At the HSE06 level, Tl$_{2}$Ge$_{2}$O$_{7}$ in C2/m, monoclinic shows a calculated band gap of 1.95 eV.

At the r2SCAN+rVV10 with HSE06 band edges level, the Fd$\bar{3}$m Ge (111)/F$\bar{4}$3m BN (110) interface, coincidence cell 2 shows a valence offset (film less substrate) of 2.85 eV and a conduction offset (film less substrate) of -2.27 eV.

At the r2SCAN+rVV10 level, Fm$\bar{3}$m Cu (100)/P6$_{3}$mc AlN (10$\bar{1}$0), coincidence cell 2 (remark: this method failed a lab check: work of separation) shows a work of separation of 2.18 J/m².

According to a dielectric-dependent hybrid + SOC, CaSnO3/PbTiO3 on GdScO3(001) (remark: this method failed a lab check: barrier for electrons) has an electron barrier from the first layer into the second of -0.643 eV.

At the r2SCAN+rVV10 with HSE06 band edges level, the Fm$\bar{3}$m SrTe (100)/P4/nmm BaHfN$_{2}$ (001) interface shows a valence offset (film less substrate) of -1.55 eV and a conduction offset (film less substrate) of -1.49 eV.

At the r2SCAN+rVV10 level, Pm$\bar{3}$m KZnF$_{3}$ (100)/Pnma CaSnO$_{3}$ (010) shows a work of separation of 2.16 J/m², a shortest distance across of 1.93 Å and an interface dipole of 0.833 eV.

According to G0W0 with spin-orbit coupling, Cs3ScNb2O8 in P-3m1 has a calculated band gap of 6.73 eV.

According to r2SCAN+rVV10, Fm$\bar{3}$m CaF$_{2}$ (110)/R$\bar{3}$c LaAlO$_{3}$ (11$\bar{2}$0), coincidence cell 2 has a work of separation of 1.04 J/m², a shortest distance across of 2.27 Å and an interface dipole of -1.57 eV.

According to HSE06 + SOC, the InAs/InAs$_{0.375}$P$_{0.625}$ heterojunction, strained to AlSb (001) has an electron barrier from the first layer into the second of 0.287 eV, a hole barrier from the first layer into the second of 0.112 eV, a calculated first layer's gap of 0.175 eV and a calculated second layer's gap of 0.575 eV.

According to r2SCAN+rVV10, Fm$\bar{3}$m Al (100)/P4mm BaTiO$_{3}$ (100) has a shortest distance across of 1.87 Å and an interface dipole of -0.0118 eV.

According to r2SCAN+rVV10 with HSE06 band edges, the Pnma LaInO$_{3}$ (110)/Pnma GdScO$_{3}$ (110) interface, coincidence cell 4 (remark: 4f levels left out) has a valence offset (film less substrate) of 0.168 eV and a conduction offset (film less substrate) of -1.77 eV.

According to a Pourbaix diagram (r2SCAN, with tabulated energies of ions and oxides), AlNiHf$_{6}$Sb in P$\bar{6}$, hexagonal (pH: 10.5) has a driving force to decompose in water at pH 10.5 and 0 V of 4.36 eV per atom, a share of its atoms other than O and H that dissolve or leave as gas at pH 10.5 and 0 V of 11 % and a volume of the solids with oxygen that it turns into at pH 10.5 and 0 V, over its own of 1.2.

According to r2SCAN, InSc$_{3}$O in Pm$\bar{3}$m, cubic has a volume of 17.4 Å³/atom.

At the r2SCAN+rVV10 level, Fm$\bar{3}$m RbF (100)/Cmc2$_{1}$ K$_{2}$S$_{3}$ (100) shows a work of separation of 0.128 J/m², a shortest distance across of 2.93 Å and an interface dipole of -0.571 eV.

At the r2SCAN+rVV10 with HSE06 band edges level, the F$\bar{4}$3m ZnSe (110)/F$\bar{4}$3m GaP (110) interface shows a valence offset (film less substrate) of -0.480 eV and a conduction offset (film less substrate) of -0.351 eV.

According to r2SCAN+rVV10 with HSE06 band edges, Im$\bar{3}$m W (110) deposited on Fd$\bar{3}$m La$_{2}$Zr$_{2}$O$_{7}$ (110) (remark: this method failed a lab check: a barrier's change between two metals on one substrate) has an electron barrier of 1.92 eV and a hole barrier of 3.63 eV.

According to r2SCAN, ZnGaAlTiN4 in Pc has a shear modulus of 87 GPa and a Young's modulus of 225 GPa.

According to r2SCAN+rVV10, Pm$\bar{3}$m Cu$_{3}$Au (100)/Fm$\bar{3}$m Cu (100), coincidence cell 3 has a work of separation of 4.22 J/m², a shortest distance across of 2.50 Å and a contact potential of 0.0315 eV.

At the r2SCAN+rVV10 with HSE06 band edges level, monolayer PdS$_{2}$ stacked on monolayer HfSe$_{2}$ (remark: this method failed a lab check: barrier for holes) shows a hole barrier from the lower sheet into the upper of 0.341 eV.

According to r2SCAN+rVV10, Fm$\bar{3}$m Li$_{2}$S (110)/F$\bar{4}$3m CdTe (110) has a work of separation of 0.263 J/m², a shortest distance across of 2.65 Å and an interface dipole of -0.545 eV.

According to r2SCAN+rVV10 with HSE06 band edges, R$\bar{3}$m Bi$_{3}$Se$_{4}$ (0001) deposited on P4/nmm WO$_{3}$ (001) (remark: this method failed a lab check: a barrier's change between two metals on one substrate) has an electron barrier of -0.347 eV and a hole barrier of 2.01 eV.

At the r2SCAN+rVV10 level, Fm$\bar{3}$m La (100)/R$\bar{3}$c Al$_{2}$O$_{3}$ (11$\bar{2}$3) shows a shortest distance across of 2.40 Å and an interface dipole of 0.140 eV.

According to r2SCAN+rVV10, WTeS on Mo0.25W0.75Se2 has a binding energy of 17.6 meV/Å², a spacing of 3.45 Å and an interface dipole of 0.0461 eV.

At the r2SCAN level, the (101) surface of MgPd2 in I4/mmm shows a work function of 4.28 eV.